Computed values

- ZnMg3O4 in #221: r²SCAN volume 9 Å³/atom
- Au2O7Se2 in #32: rev-vdW-DF2 volume 15 Å³/atom; vs lab value: volume 14.18 Å³/atom (diffraction)
- Al3Fe4 in #12: r²SCAN volume 12 Å³/atom
- In2GeTe in #122: HSE06 volume 33 Å³/atom
- chalcopyrite InLiTe2: r²SCAN+rVV10 volume 33 Å³/atom
- Bi4As2S3 in #164: r²SCAN+rVV10 volume 27 Å³/atom
- Be2Si2As3P in #5: r²SCAN volume 18 Å³/atom
- AlNbIr2 in #225: PBEsol volume 15 Å³/atom
- Mo3AlMgLiO12 in #2: HSE06 volume 14 Å³/atom
- Ni2SbTe in #187: PBEsol volume 17 Å³/atom
- MgTm2Se4 in #227: r²SCAN+rVV10 volume 27 Å³/atom
- Zr3HfN4 in #187: r²SCAN volume 12 Å³/atom
- Pb4Bi in R-3m: optB86b-vdW volume 31 Å³/atom
- Sn2Cd2SbP3 in #5: r²SCAN+rVV10 volume 27 Å³/atom
- Mg3CaGeN4 in #8: r²SCAN volume 13 Å³/atom
- La2YIr in Pnma: PBEsol volume 29 Å³/atom
- SiTe in P-3m1: r²SCAN+rVV10 volume 26 Å³/atom
- Cu2ZnSiSe2S2 in C2: HSE06 volume 20 Å³/atom
- Sc2InC in P63/mmc: r²SCAN volume 19 Å³/atom
- Zn2CaTe3 in #9: r²SCAN+rVV10 volume 32 Å³/atom
- Ru7Co in #187: r²SCAN volume 13 Å³/atom
- NaCo2(SeO4)2(OH)·H2O in Cm: r²SCAN+U volume 11 Å³/atom
- Si2TeSe in #166: r²SCAN volume 22 Å³/atom
- Sr3BiN in Pm-3m: r²SCAN+rVV10 volume 28 Å³/atom